Crystal; measured; Method; Site magnetic moment (max.) [μ_B]; Saturation magnetisation μ_0M_s [T]; Energy of the lowest non-ferromagnetic order relative to the ferromagnetic state [meV per magnetic atom]
LiNbO3-type FeScO3; ordered moment 3.71 μB (for Fe, 5 K, neutron powder diffraction); r²SCAN+U; 3.91; 0.00; -165